Calculations on Co₃GaNb₂ [P6₃/mmc, hexagonal] with DFT-r2SCAN yield a magnetization M of 1.1 μ_B/atom.
Calculations on Co₂Y₁₃ [P1̄, triclinic] with DFT-r2SCAN yield a magnetization M of 0.0 μ_B/atom.
With DFT-r2SCAN, we obtain for Hf2TiPd9 [P4/mmm] a magnetization M of 0.0 μ_B/atom.
Calculations on NiVZn [Pmmn, orthorhombic] with DFT-r2SCAN yield a magnetization M of 0.0 μ_B/atom.
As measured, AgCrSe2 (R3m) has a saturation moment per atom of 0.7 μB (hexagonal delafossite-type, polar R3m, single crystal, in a saturating field, pulsed-field magnetization). With DFT-r2SCAN, we obtain for AgCrSe2 [R3m] a magnetization M of 0.0 μ_B/atom.
With r²SCAN+U, we obtain for Mn5(PO4)2(P2O7)2 [P21/c] a magnetization M of 0.6 μ_B/atom.
In the lab, BiMnO3 (C2/c) shows a saturation moment per atom of 0.72 μB (monoclinic perovskite). Calculations on BiMnO3 [C2/c] with r²SCAN+U yield a magnetization M of 0.8 μ_B/atom.
With DFT-r2SCAN, we obtain for CuO₇Ra₂Si₂ [P4̄2₁m, tetragonal] a magnetization M of 0.0 μ_B/atom.
Calculations on MoNi₁₄Ti [P4/mmm, tetragonal] with DFT-r2SCAN yield a magnetization M of 0.3 μ_B/atom.
Calculations on CoMn₃Sc₂ [Cmcm, orthorhombic] with DFT-r2SCAN yield a magnetization M of 0.4 μ_B/atom.
Calculations on AgBa₈O₂ [C2/c, monoclinic] with r²SCAN+rVV10 yield a magnetization M of 0.1 μ_B/atom.
With DFT-r2SCAN, we obtain for FeGe₂RuY [I4̄m2, tetragonal] a magnetization M of 0.0 μ_B/atom.
Calculations on Ru₆Ta₅V [Immm, orthorhombic] with DFT-r2SCAN yield a magnetization M of 0.0 μ_B/atom.
With DFT-r2SCAN, we obtain for FeH₈PuZn₂ [P3̄m1, trigonal] a magnetization M of 0.5 μ_B/atom.
Calculations on Rb3Ce2SnS6 [C2/m] with r²SCAN+rVV10 yield a magnetization M of 0.0 μ_B/atom.
Calculations on CuPu₂Se₄Tl [Cmcm, orthorhombic] with r²SCAN+rVV10 yield a magnetization M of 0.0 μ_B/atom.
Calculations on Cs2KGdCl6 [Fm-3m] with r²SCAN+rVV10 yield a magnetization M of 0.7 μ_B/atom.
With DFT-r2SCAN, we obtain for SbSc₅Si₂ [I4/mcm, tetragonal] a magnetization M of 0.3 μ_B/atom.
Calculations on F₆GePd [P3̄1c, trigonal] with DFT-r2SCAN yield a magnetization M of 0.0 μ_B/atom.
With DFT-r2SCAN, we obtain for O₄PaPu [R3̄m, rhombohedral] a magnetization M of 0.0 μ_B/atom.
Calculations on AmNpO₆Ra₂ [Fm3̄m, cubic] with DFT-r2SCAN yield a magnetization M of 0.0 μ_B/atom.
Calculations on Co₄IrNi₄ [I4/mmm, tetragonal] with DFT-r2SCAN yield a magnetization M of 1.2 μ_B/atom.
With DFT-r2SCAN, we obtain for filled skutterudite Fe₄Sb₁₂Yb a magnetization M of 0.0 μ_B/atom.
With r²SCAN+U, we obtain for CrO₆ScV₂ [P1, triclinic] a magnetization M of 0.0 μ_B/atom.
With DFT-r2SCAN, we obtain for KGd(SO₄)₂·H₂O [P2₁/c, monoclinic] a magnetization M of 0.5 μ_B/atom.
Calculations on AgCsF₆K [C2, monoclinic] with DFT-r2SCAN yield a magnetization M of 0.1 μ_B/atom.
With r²SCAN+rVV10, we obtain for Cl₄O₂PuRb₂ [C2/m, monoclinic] a magnetization M of 0.0 μ_B/atom.
With DFT-r2SCAN, we obtain for BaNp2N4 [Fd-3m] a magnetization M of 0.6 μ_B/atom.
With DFT-r2SCAN, we obtain for Li₆O₇Pu₂ [P1̄, triclinic] a magnetization M of 0.0 μ_B/atom.
Calculations on Fe₄Zn₉Zr₁₁ [Cmmm, orthorhombic] with DFT-r2SCAN yield a magnetization M of 0.2 μ_B/atom.
Calculations on Al₃Co₄Mn [Pmmm, orthorhombic] with DFT-r2SCAN yield a magnetization M of 0.6 μ_B/atom.
Calculations on MnRu₃ [Imm2, orthorhombic] with DFT-r2SCAN yield a magnetization M of 0.0 μ_B/atom.